DFT (PBEsol) predicts that orthorhombic Ag₂HgSe₄Si (space group #31) has a V/N of 25.0 Å³ per atom.

DFT (PBEsol) predicts that Mg2BeS3 (space group Cc) has a V/N of 19.4 Å³ per atom.

PET-MAD-S 1.6+D3(BJ) (machine-learned potential) gives rhombohedral Al₄InNP₄ (space group #160) a V/N of 19.1 Å³ per atom.

r²SCAN-L gives trigonal HfMo₃N₆Nb₂ (space group #149) a V/N of 10.6 Å³ per atom.

optPBE-vdW gives tetragonal CaMnSn (space group #129) a V/N of 24.6 Å³ per atom. When it is measured, the volume is 25.13 Å³/atom (diffraction).

HSE06 hybrid DFT predicts that AgGa3As2Se2 (space group P-4m2) has a V/N of 24.1 Å³ per atom.

HSE06 hybrid DFT gives orthorhombic CGeSi₄ (space group #44) a V/N of 17.0 Å³ per atom.

DFT (PBEsol) gives tetragonal CdP₂Si (space group #122) (+1.2% [110] uniaxial strain) a V/N of 21.0 Å³ per atom.

MEAM (force field) predicts that orthorhombic Ni₅Ti (space group #65) (-3% [001] uniaxial strain) has a V/N of 11.5 Å³ per atom.

DFT (PBEsol) gives wurtzite BeS (space group P63mc) a V/N of 14.2 Å³ per atom.

GAM predicts that RuSe2 (space group P42/mnm) has a V/N of 21.3 Å³ per atom. Experiment gives RuSe2 (Pa-3) a volume of 17.41 Å³/atom (diffraction).

r2SCAN meta-GGA predicts that hexagonal As₂AuCuSr₂ (space group #187) has a V/N of 23.7 Å³ per atom.

DFT (PBEsol) predicts that trigonal As₂C₂TaTi₃ (space group #156) has a V/N of 13.2 Å³ per atom.

HSEsol predicts that InGa2Al3Sb6 (space group P3m1) has a V/N of 29.4 Å³ per atom.

r²SCAN+SOC predicts that rhombohedral AlMo₂RhRu₄ (space group #166) has a V/N of 14.2 Å³ per atom.

HSE06+D3(BJ) predicts that trigonal S₅SeSn₃ (space group #156) (+1.5% (0001) biaxial strain) has a V/N of 22.6 Å³ per atom.